Calculated properties

GaAg3Sr4 (Pmm2, orthorhombic) / rVV10 / calculated E_g 0.0 eV
LuMg3Te4 (Cmmm, orthorhombic) / HSE06 / calculated E_g 0.0 eV
Co5Ir (P-62m, hexagonal), applied [1-100]–[0001] shear of +3.6% / HSE06 (remark: doubtful: the cell isn't fully relaxed) / calculated E_g 0.0 eV
NiTaGe (Pnma, orthorhombic) / OFR2 / calculated E_g 0.0 eV
C24H56BiI9N4 (P-1) / HISS / calculated E_g 3.2 eV [expt.: optical gap 1.58 eV (absorption onset)]
Al4In2CdLa (P4/mmm, tetragonal), +1.5% uniaxial deformation along [110] / r²SCAN / calculated E_g 0.0 eV
La2Cs2TeSe3 (P3m1, trigonal), (11-20) plane strained biaxially by +3%, remaining dimensions unchanged / PBEsol / calculated E_g 1.6 eV
Bi2Se3 (P31c, trigonal), (10-10) plane strained biaxially by +1% / r²SCAN / calculated E_g 1.1 eV [expt.: unstrained Bi2Se3 (R-3m): band gap 0.3 eV (298 K)]
ZnPbMg2Te4 (Pm, monoclinic), uniaxial [100] strain of +1.5%, laterally clamped / HSE06 / calculated E_g 1.3 eV
CoTi3Hf3SeS (P-6, hexagonal), (0001) plane strained biaxially by +0.8% / HISS+SOC / calculated E_g 0.0 eV
AuCs3Ge4 (Pmmn, orthorhombic) / LDA / calculated E_g 0.9 eV
Pt3Ni2CuAl6 (Cmmm) / vdW-DF-C09 / calculated E_g 0.0 eV